First-principles data

LaN3 (Fmmm) by DFT (PBE) -> volume per atom 18.6 Å3/atom
BiIBr2 (C2/m) by r²SCAN+D3 -> magnetization M 0.00 μB/atom
half-Heusler HfPtGe, temperature: 300 by DFT (PBEsol) -> largest principal value of the PBEsol BTE lattice thermal conductivity tensor at 300 K 18.42 W/(m K), smallest principal value of the PBEsol BTE lattice thermal conductivity tensor at 300 K 18.42 W/(m K), κ_L,max/κ_L,min at 300 K from the PBEsol phonon BTE 1.00, average lattice thermal conductivity of the isotopically pure crystal at 300 K (BTE, PBEsol) 18.92 W/(m K), mean relative phonon linewidth at 300 K (BTE, PBEsol) 0.4 %, phonon mean free path at 50% cumulative lattice thermal conductivity at 300 K (BTE, PBEsol) 77.9 nm
Ca3Mg3Te2O12 (R3) by r2SCAN meta-GGA -> low-frequency dielectric constant 12.0
NaSnSbTe3 (P3m1) by r²SCAN, of the electrons alone, at long wavelengths -> double refraction 1.633, optical index n 4.480
Mg2Ti3B2O4 (P-6m2) by r2SCAN meta-GGA -> heat of formation -2.36 eV atom⁻¹
TlCrS2 (R-3m) by r²SCAN+rVV10 (remark: the magnetic order is undecided) -> maximum on-site magnetic moment 2.82 μB, μ_0M 0.43 T, ferromagnetic stabilization energy relative to the lowest competing magnetic order 2 meV per magnetic atom; vs measured: TlCrS2 (phase not stated): saturation moment per atom 0.497 μB (powder, 3 K)
LiLaOI2 (P4/nmm), temperature: 300 by Boltzmann equation in PET-MAD, on a structure that the potential relaxed and DFT didn't -> direction-averaged lattice thermal conductivity at 300 K from the phonon BTE with a machine-learning interatomic potential 2.10 W/(m K), κ_ph at 300 K along the most thermally conductive direction, from the BTE using a machine learning potential (MLP) 3.11 W/(m K), MLIP-BTE average κ_lat at 300 K with no isotope scattering 2.11 W/(m K), MLIP-BTE average phonon linewidth normalized by frequency at 300 K 3.3 %, relative coherence contribution to the lattice thermal conductivity at 300 K (BTE, machine-learned potential) 4 %, proportion of heat-carrying phonon scattering due to 4-phonon interactions at 300 K (Peierls-Boltzmann equation, machine-learning force field) 9 %
Li2IrH2 (I4/mmm) by r2SCAN meta-GGA -> density ρ 7.72 g cm⁻³, cohesive energy per atom 3.34 eV atom⁻¹, DOS at the Fermi level 0.204 per eV per atom
K2YSbSe4 (P2/m) by r²SCAN+rVV10 -> density ρ 4.37 g cm⁻³, cohesive energy per atom 3.90 eV atom⁻¹
YNiSb2 (P4/nmm) by r²SCAN+rVV10 -> volume per atom 21.9 Å3/atom
KBaInBr4 (Cc) by G0W0@r²SCAN (with r²SCAN's spin-orbit coupling added) -> calculated G0W0+SOC direct band gap 5.26 eV, calculated offset of the smallest direct gap above the band gap in G0W0 with SOC 0.12 eV
KAuS (Cmcm) by r²SCAN+rVV10 -> calculated Kane energy at the minimum direct band gap 0.50 eV
SrOs2O6 (C2/m) by r2SCAN meta-GGA -> heat of formation -1.66 eV atom⁻¹
ZnScGaO4 (R3m) by HSE06 hybrid DFT -> calculated band gap 4.21 eV
Ga2GeSiS2 (P21/m) by HSE06 hybrid DFT -> calculated minimum direct band gap 1.21 eV, density ρ 3.59 g cm⁻³, energy relative to competing phases 37 meV/atom
DyPdGa2 (Cmcm) by r²SCAN, quasi-harmonic to first order -> mean linear thermal expansion coefficient at 300 K from r2SCAN 13.1 ppm/K, mean linear CTE (300–1000 K, r2SCAN) 13.4 ppm/K, r2SCAN-calculated mean Grüneisen constant at 300 K 1.89, constant-volume thermal pressure coefficient at 300 K from the r2SCAN functional 4.18 MPa/K
Cd6In5 (P4/mmm) by anisotropic Eliashberg theory in PBEsol -> anisotropic Eliashberg T_c 2.1 K
Cs2Se3 (Cmc21) by r²SCAN+rVV10 -> magnetization M 0.00 μB/atom
Cu2ZnSnS4 (I-4) by r2SCAN meta-GGA -> effective hole mass m_h* along the direction of largest mass 0.897 m0, splitting between the top two valence bands at the VBM 0.07 eV, heavier-carrier mean m* 0.85 m0
LiBe2As2 (P-3m1) by r2SCAN meta-GGA -> heat of formation -0.37 eV atom⁻¹
BaPt2Ga2 (P21/c) by r2SCAN meta-GGA -> heat of formation -0.92 eV atom⁻¹
TiSnOF4 (P4) by r²SCAN with independent particles and HSE06's gap, at long wavelengths -> IPA birefringence Δn(0) in the static limit 0.203, long-wavelength refractive index (IPA) 1.77
monoclinic copper germanium sulphide (Cc) by r²SCAN+rVV10 -> heat of formation -0.41 eV atom⁻¹; vs measured: formation enthalpy -213.7 kJ/mol, or -0.3691 eV/atom (298 K, EMF with Cu4RbCl3I2 solid electrolyte)